First-principles data

monoclinic Se (elemental selenium) (space group C2/c), at 8 GPa; r2SCAN+D3(BJ); calculated VBM–CBM gap: 0.36 eV [measured: Se (hexagonal tellurium structure) at ambient pressure: band gap 1.8 eV (298 K)]
NpIr2 (space group R-3m); LDA; ΔH$_{f}$: -0.20 eV atom⁻¹
Cu2P2O7 (space group P21/c); PBEsol; average volume per atom: 10.9 A^3/atom [measured: Cu2P2O7 (C2/m): volume 10.91 Å³/atom (diffraction)]
cubic CaTiIrGa (space group F-43m); r²SCAN (remark: doubtful); directional harmonic mean hole mass ⟨1/m$_{h}$*⟩⁻¹: 0.938 m₀
monoclinic VAu$_{4}$ (space group C2/m); HSE12s; net spin moment: 0.00 Bohr magnetons per atom [measured: VAu4 (phase not stated): saturation moment per atom 0.166 μB (4.2 K, at 44 kOe, ordered by annealing under compression)]
hexagonal SiGe (space group P-6m2), +0.75% biaxial strain in the (10-10) plane; PBEsol (remark: doubtful: the gap is so narrow that the bands may be inverted); effective mass of electrons: 0.32 m₀
CrF6 (space group R-3), at 4 GPa; r2SCAN+rVV10; cell parameter a: 4.509 Å; cell length c: 12.42 Å; volumetric mass density: 3.780 g/cc; average nearest-neighbour interatomic distance: 1.734 Å; smallest first-neighbour distance of chromium: 1.734 Å; d$_{max}$ from Cr to its first coordination shell: 1.734 Å
monoclinic MnN$_{2}$Se$_{2}$ (space group C2/m), spins parallel; HSE12; net spin moment: 0.60 Bohr magnetons per atom
NbHf2Se2Te4 (space group P3m1), on the lattice of NbMo2Se2Te4; r2SCAN+rVV10; N(E) within ~0.2 eV of E$_{F}$: 0.767 states/eV per atom
Hf2Ta7C6 (space group P1); PET-OMAD-S (machine-learned potential); ΔH$_{f}$: -0.74 eV atom⁻¹
cubic TaNi$_{7}$ (space group Fm-3m); PBEsol+SOC (remark: doubtful); largest local magnetic moment (spin contribution): 0.243 μB
hexagonal ScInS$_{2}$ (space group P6$_{3}$/mmc), -0.5% biaxial strain in the (10-10) plane; HSE06; effective mass of electrons: 0.39 m₀
monoclinic YZnIn (space group C2/m); r²SCAN; N(E) within ~0.2 eV of E$_{F}$: 0.638 states/eV per atom
triclinic C$_{50}$H$_{56}$F$_{4}$N$_{4}$O$_{2}$ (space group P-1); rVV10; effective mass of electrons: 1.80 m₀
RuPd2Au6 (space group Immm); AM05; calculated VBM–CBM gap: 0.00 eV
triclinic GaSe$_{2}$ (space group P1); r²SCAN; directional harmonic mean hole mass ⟨1/m$_{h}$*⟩⁻¹: 1.385 m₀
Sr3Mg3In2Ga (space group P-62m), on the lattice of Ca3Mg3In2Ga; HSE06; calculated VBM–CBM gap: 0.00 eV
Ba2BiAsO6 (space group R-3), on the lattice of Ba2BiSbO6; DD-PBE0; calculated direct band gap: 3.265 eV
orthorhombic K$_{4}$Cu$_{2}$PSb (space group Amm2); PBEsol; average volume per atom: 28.7 A^3/atom
rhombohedral MgLa$_{2}$ZrO$_{6}$ (space group R-3), +1.5% biaxial strain in the (0001) plane, other dimensions held; MACE-MPA-0 (machine-learned potential); strain-induced change in total energy: 6.842 meV per atom; mean in-plane stress (negative in compression): 5.240 GPa
Ba2Si3O8 (space group P21), +1.5% biaxial strain in the (001) plane; TASK (remark: doubtful); directional harmonic mean hole mass ⟨1/m$_{h}$*⟩⁻¹: 6.489 m₀
tetragonal Ba$_{2}$CdGa$_{7}$ (space group P-4m2); PET-OMat-S (machine-learned potential); frequency of the lowest Γ-point optical mode (negative values denote imaginary frequencies): 43.67 cm⁻¹
Sc2In2SbTe3 (space group Imm2); HSE06 (remark: doubtful: it includes the strain energy of another functional's geometry); ΔH$_{f}$: -0.77 eV atom⁻¹
orthorhombic Mg$_{2}$AsN$_{3}$ (space group Cmc2$_{1}$), +2.25% shear strain between [100] and [001]; HLE17; calculated VBM–CBM gap: 3.20 eV
ScCr2Ge2 (space group I4/mmm); rMS-RPBEl; N(E) within ~0.2 eV of E$_{F}$: 0.437 states/eV per atom; largest local magnetic moment (spin contribution): 2.958 μB
Y3Ni2Au3 (space group P-62m); PBEsol; calculated VBM–CBM gap: 0.00 eV
La2S2Te (space group I4/mmm); r²SCAN; median optical excitation energy: 4.462 eV
monoclinic Cu$_{5}$Si (pentacopper silicide) (space group C2/m); PBEsol; ΔH$_{f}$: -0.08 eV atom⁻¹
tetragonal PtLi$_{8}$ (space group I4/mmm), -3.6% biaxial strain in the (001) plane; PET-OMAD-S (machine-learned potential); strain-induced change in total energy: 5.266 meV per atom; mean in-plane stress (negative in compression): -1.400 GPa
TaPt4Ni4 (space group I4/mmm); PET-OMat-S (machine-learned potential); Voigt–Reuss–Hill shear modulus: 84.97 GPa; polycrystalline Young's modulus (Hill): 226.5 GPa; elastic tensor component C$_{11}$: 344.7 GPa; elastic tensor component C$_{12}$: 129.1 GPa; elastic tensor component C$_{13}$: 191.7 GPa; elastic tensor component C$_{33}$: 320.0 GPa
In2AlBN4 (space group P-6m2); RPA@r2SCAN; ΔH$_{f}$: 0.31 eV atom⁻¹
trigonal HgBe$_{3}$S$_{3}$Te (space group P3m1); PET-MAD-S 1.6+D3(BJ) (machine-learned potential); elastic tensor component C$_{44}$: 28.96 GPa; VRH Poisson's ratio: 0.286; polycrystalline P-wave velocity: 4.846 km/s; transverse elastic wave velocity in the polycrystal: 2.654 km/s; θ$_{D}$^el: 331.9 K